Simulation summary

Ba3GeSn2O9 (space group No. 164) / r²SCAN / lowest zone-center optical phonon frequency (negative if imaginary): 111.0 1/cm
Ti3B4 (space group Immm) / LDA (remark: doubtful: it includes the strain energy of another functional's geometry) / formation energy: -1.01 eV per atom
intermetallic Sc2PdCu (space group No. 123) / HSE06 / θ_D from the mean sound velocity: 334.5 K
WC-type NbN / LDA / lowest zone-center optical phonon frequency (negative if imaginary): 534.9 1/cm
In5P4Sb (space group No. 119) / SCAN / theoretical energy band gap: 0.25 eV
BaSnO3 (barium tin oxide) (space group No. 63) / r²SCAN / average volume per atom: 14.7 Å3/atom [lab value: BaSnO3 (Pm-3m): volume = 13.87 Å³/atom (diffraction)]
intermetallic Sc4Ru3In (space group No. 123) / GGA-PBEsol / average volume per atom: 17.2 Å3/atom
Nb3CN2 (space group No. 189) / GGA-PBEsol / density of states N(E) averaged over approximately E_F ± 0.2 eV: 0.425 states/eV per atom / Voigt–Reuss–Hill shear modulus: 197.3 GPa / E_Hill: 491.1 GPa / elastic stiffness constant C11: 556.9 GPa / elastic stiffness constant C12: 216.1 GPa / elastic stiffness constant C13: 135.2 GPa
In2Ga4AlN7 (indium gallium aluminum nitride) (space group No. 44) / PET-OMAD-S+D3(BJ) (machine-learned potential) / Voigt–Reuss–Hill shear modulus: 79.56 GPa / E_Hill: 207.0 GPa / Poisson's ratio (Voigt–Reuss–Hill average): 0.301 / hardness (Vickers, empirical estimate): 12.01 GPa / speed of sound (longitudinal, polycrystalline): 6.710 km s⁻¹ / aggregate shear-wave velocity V_S: 3.580 km s⁻¹
intermetallic LiIn5 (space group No. 123) / GGA-PBEsol / lowest zone-center optical phonon frequency (negative if imaginary): 18.38 1/cm
KLaIn2Br6 (space group R3), on the lattice of KYIn2Br6 / GGA-PBEsol (remark: doubtful: two programs disagree under PBEsol) / theoretical energy band gap: 2.55 eV
intermetallic Hf2Co3Al (space group No. 166) / PET-OMat-S (machine-learned potential) / elastic stiffness constant C44: 53.77 GPa / Poisson's ratio (Voigt–Reuss–Hill average): 0.293 / speed of sound (longitudinal, polycrystalline): 4.990 km s⁻¹ / aggregate shear-wave velocity V_S: 2.701 km s⁻¹ / θ_D from the mean sound velocity: 371.1 K
InPbI2Br (space group No. 8), with the lattice vectors of InSnI2Br / GGA-PBEsol (remark: without LO-TO splitting) / highest optical phonon frequency at Γ: 130 1/cm
Cu2InAlSe3S (space group No. 1) / SevenNet-0 (machine-learned potential) / lowest zone-center optical phonon frequency (negative if imaginary): 52.42 1/cm
K2PbF2Cl2 (space group No. 139) / HSE06 / lowest zone-center optical phonon frequency (negative if imaginary): -77.70 1/cm
Cu2ZnSnS2Te2 (space group No. 42), at a pressure of 8 GPa / GGA-PBEsol / average volume per atom: 21.2 Å3/atom
InGaSe2 (indium gallium selenide) (space group No. 166) / PET-OMAD-S (machine-learned potential) (remark: without LO-TO splitting) / highest optical phonon frequency at Γ: 147 1/cm
InGaAl3N5 (indium gallium aluminum nitride) (space group No. 160) / GGA-PBEsol / theoretical energy band gap: 1.09 eV
TiSn2Se6 (titanium tin selenide) (space group No. 12) / r2SCAN+rVV10 (remark: without LO-TO splitting) / highest optical phonon frequency at Γ: 270 1/cm
intermetallic Nb3Mo3AlSn (space group No. 146) / HSE06 / theoretical energy band gap: 0.00 eV
Al3PAs2 (space group P3m1), +2% uniaxial strain along [1-100], other dimensions held / r²SCAN / E_strain: 4.103 meV atom⁻¹ / uniaxial normal stress (compression negative): 2.956 GPa
intermetallic Mn2Fe2InGa3 (space group No. 69) / MS-PBEl (remark: not the ground state) / total magnetic moment per atom: 1.21 Bohr magnetons per atom
ZnBiS2Cl (space group No. 12) / SevenNet-l3i5 (machine-learned potential) / lowest zone-center optical phonon frequency (negative if imaginary): -38.60 1/cm
MoV2C2 (molybdenum vanadium carbide) (space group No. 166) / r²SCAN / formation energy: -0.37 eV per atom
LaZn2Ge2 (lanthanum zinc germanide) (space group No. 164) / MACE-MPA-0 (machine-learned potential) (remark: doubtful: the cell is unstable against strain in DFT) / elastic stiffness constant C11: 108.2 GPa / elastic stiffness constant C12: 33.82 GPa / elastic stiffness constant C13: 34.98 GPa / elastic stiffness constant C33: 114.0 GPa / elastic stiffness constant C44: -4.85 GPa
BaAl2Se2Te2 (space group No. 66), uniaxial strain ∥ [100]: +1% / PET-OMAD-S (machine-learned potential) / E_strain: 0.563 meV atom⁻¹ / uniaxial normal stress (compression negative): 0.576 GPa
VZrSnSe6 (vanadium zirconium tin selenide) (space group No. 146) / rVV10 / formation energy: -0.68 eV per atom
orthorhombic SiS2 (space group Ibam), -3% uniaxial strain along [100] / HSE06+D3 / lowest zone-center optical phonon frequency (negative if imaginary): 71.30 1/cm
SrTaP2O8 (space group C2/m), -2% biaxial strain in the (001) plane / WC / density of states N(E) averaged over approximately E_F ± 0.4 eV: 0.393 states/eV per atom
InB3As2Sb2 (space group No. 115), with the lattice vectors of InB3P2Sb2 / r²SCAN / average nearest-neighbor distance ⟨d_NN⟩: 2.216 angstrom / mean As-site bond distance (CN = 2): 2.126 angstrom
Pb5S4Te (space group No. 166), under biaxial strain of -2% in the (11-20) plane / PBE0 / average volume per atom: 27.4 Å3/atom
NaCd2InSe3S (space group No. 8), with the lattice vectors of NaCd2GaSe3S / r²SCAN / lowest zone-center optical phonon frequency (negative if imaginary): 41.57 1/cm / orientationally averaged electronic relative permittivity ε_r,∞: 5.464 / static refractive index n(0) averaged over directions: 2.337